Simulation summary

## Mn4GaC2As [P-6m2], at a pressure of 4.5 GPa
PBEsol results
net magnetic moment μ: 0.79 μ_B/atom

## HgGe2SnSe4 [Cmmm]
PET-OMat-S (machine-learned potential) results
polycrystalline shear modulus in the Voigt-Reuss-Hill approximation: 20.23 GPa
Hill-averaged Young's modulus: 53.81 GPa
Poisson's ratio (Voigt–Reuss–Hill average): 0.330
aggregate compressional wave velocity V_P: 3.476 km s⁻¹
S-wave velocity of the polycrystalline material: 1.752 km s⁻¹
Θ_D (elastic): 201.1 K

## Ba2LaSbO6 [P4/mmm], keeping the Ba2TlSbO6 lattice
TPSS results
theoretical band gap: 0.00 eV

## Ba2MgB2O6 [R-3m]
PBEsol results
theoretical band gap: 4.85 eV

## ordered In0.25Al0.75Sb0.625As0.375 [P3m1]
r2SCAN results
cell volume per atom: 28.3 Å³ per atom

## C20H16Br4FeS8Se8 [P-1], under uniaxial strain of -0.5% in the [010] direction
r2SCAN+D3(BJ) results
net magnetic moment μ: 0.08 μ_B/atom

## ordered Ga0.25Sc0.75N [Imm2]
SevenNet-l3i5 (machine-learned potential) results
cell volume per atom: 13.0 Å³ per atom

## C5H8F4N2O [C2/c], +1.5% isotropic strain within the (001) plane
TASK results
remark: doubtful
CBM effective mass: 3.49 m₀

## α-gallium(III) oxide [R-3c], +1.2% isotropic strain within the (10-10) plane
PBEsol results
CBM effective mass: 0.22 m₀
measured: Ga2O3 (alpha (corundum, rhombohedral), R-3c): electron mass = 0.316 m_e (film, along c, infrared ellipsometry)

## Nb4CoPt3Ge4 [Pm]
r2SCAN results
density of states within about 0.4 eV of the Fermi energy: 0.571 states/eV per atom

## Y2CoWO6 [R-3]
HSE06 results
net magnetic moment μ: 0.30 μ_B/atom

## V5Ru2Fe [I4/mmm]
PBEsol results
cell volume per atom: 12.5 Å³ per atom

## Ba2CoWO6 [Fm-3m]
r2SCAN results
cell volume per atom: 13.2 Å³ per atom
measured: volume = 13.33 Å³/atom (diffraction)

## germanium (Ge) [P43212], +3% isotropic strain within the (100) plane
revPBE0 results
theoretical band gap: 1.31 eV

## SnGePb4 [Cm]
PET-OMAD-S (machine-learned potential) results
remark: without LO-TO splitting
ω_max(Γ): 189 cm⁻¹

## C40 tungsten disilicide, under uniaxial strain of +1.6% in the [1-100] direction
HSE06 results
theoretical E_g^dir: 1.059 eV

## MoN [Pnma]
PET-MAD-S 1.6 (machine-learned potential) results
cell volume per atom: 10.1 Å³ per atom
measured: MoN (P63mc): volume = 10.01 Å³/atom (diffraction)

## Li2FeAlO4 [Pmn21]
PBEsol results
cell volume per atom: 10.5 Å³ per atom

## fcc cobalt, uniaxially strained by -3% along [001], zero transverse strain
LDA results
density of states within about 0.2 eV of the Fermi energy: 1.423 states/eV per atom
mean Fermi velocity ⟨v_F⟩: 3.201 10⁵ m/s
DOS spin polarization near E_F: -32.22 %
highest spin moment of any atom: 1.451 Bohr magnetons
uniaxial tensile stress (negative in compression): -11.93 GPa
measured: Co (cubic close-packed (fcc), nanocrystalline, Fm-3m): ordered moment = 1.8 μB (film, 21.6 nm, for Co, 300 K, SQUID magnetometry)

## TiB3 [R-3m]
SevenNet-l3i5 (machine-learned potential) results
heat of formation: -0.65 eV atom⁻¹

## SnVMoS6 [P3m1], at a pressure of 4 GPa
r2SCAN+rVV10 results
density of states within about 0.2 eV of the Fermi energy: 0.275 states/eV per atom
DOS spin polarization near E_F: 53.93 %
highest spin moment of any atom: 1.260 Bohr magnetons

## TaAg [Pm-3m]
PET-OMat-S (machine-learned potential) results
cell volume per atom: 17.9 Å³ per atom

## Zn3CdHg2S6 [P1]
MACE-MPA-0 (machine-learned potential) results
bulk modulus K: 59 GPa

## NiAs-type titanium(II) sulfide
MS-PBEl results
density of states within about 0.2 eV of the Fermi energy: 0.537 states/eV per atom
mean Fermi velocity ⟨v_F⟩: 2.802 10⁵ m/s